Computed values

compound, symmetry, case, functional, remark, result, measured
L12 ZrRh3, Pm-3m, +2.4% biaxial strain in the (111) plane, r²SCAN, -, average volume per atom 15.7 A^3/atom, unstrained ZrRh3 (Pm-3m): volume 15.06 Å³/atom (diffraction)
Ag-Au-Cu-Sn compound AgAuCu2Sn8, I4/mmm, -, GGA-PBEsol, -, ΔHf -0.04 eV atom⁻¹, -
Mg-Hf-Pt-Zn compound MgHfPtZn, F-43m, -, r²SCAN, -, average volume per atom 16.9 A^3/atom, -
Ti-Nb-Ni-Pd compound Ti6Nb3NiPd2, Cmmm, +2.25% shear strain between [100] and [001], PET-OMat-S (machine-learned potential), -, strain energy Es 1.427 meV per atom; tangential stress 1.232 GPa, -
SnTiGe2Te2, P4mm, -, DFT-LDA, without LO-TO splitting, ω_max(Γ) 216 cm⁻¹, -
3R-NbS2, R3m, +3% shear strain between [11-20] and [0001], HSE12s, -, density of states N(E) averaged over approximately EF ± 0.2 eV 0.791 states/eV per atom; ⟨vF⟩ 2.564 10⁵ m/s, -
ordered In0.8Ga0.2P0.6As0.4, R3m, -, PET-MAD-S 1.6 (machine-learned potential), -, average volume per atom 25.7 A^3/atom, -
Ca2Ag2Al, Immm, -, GGA-PBEsol, without LO-TO splitting, ω_max(Γ) 266 cm⁻¹, -